Calculated properties

Calculations on CaMgY2O8 (Cm, monoclinic) with GGA-PBEsol yield a volume per atom of 12.6 Å³ per atom.
Calculations on Sn2ZrS4Te2 (P-3m1, trigonal) (-2.25% uniaxial strain along [11-20]) with rev-vdW-DF2 yield a volume per atom of 25.5 Å³ per atom.
Calculations on Tl2Ni3Se4 (Fmmm) with GGA-PBEsol (remark: doubtful: it relaxed to a cell whose proportions differ from the given one's by over 8%) yield a volume per atom of 21.0 Å³ per atom.
With GGA-PBEsol, we obtain for Ta2Co3NiSi4 (C222, orthorhombic) a volume per atom of 12.4 Å³ per atom.
Calculations on V2CrS4Se2 (P3m1) (+1.5% biaxial strain in the (0001) plane) with rev-vdW-DF2 yield a volume per atom of 18.5 Å³ per atom.
With HSE, we obtain for NaSrHfNbO6 (F-43m, cubic) a volume per atom of 13.0 Å³ per atom.
With MACE-MPA-0 (machine-learned potential), we obtain for PbCdSn4S6 (P2/m) (at 2 GPa) a volume per atom of 23.9 Å³ per atom.
Experimentally, unstrained BiO2 (C2/c) has a volume of 13.98 Å³/atom (diffraction). Calculations on BiO2 (C2/c) (+1% biaxial strain in the (001) plane) with PET-MAD-S 1.6 (machine-learned potential) yield a volume per atom of 14.4 Å³ per atom.
With SevenNet-0 (machine-learned potential), we obtain for TaAs (Cmcm) a volume per atom of 17.3 Å³ per atom.
With r²SCAN, we obtain for GeZrF6 (Cmme, orthorhombic) a volume per atom of 13.5 Å³ per atom.
Calculations on FeGaI6 (Cm, monoclinic) (at 1 GPa) with rev-vdW-DF2 yield a volume per atom of 37.6 Å³ per atom.
Calculations on Ti2Ni6B (Fm-3m, cubic) with MACE-MPA-0 (machine-learned potential) yield a volume per atom of 11.3 Å³ per atom.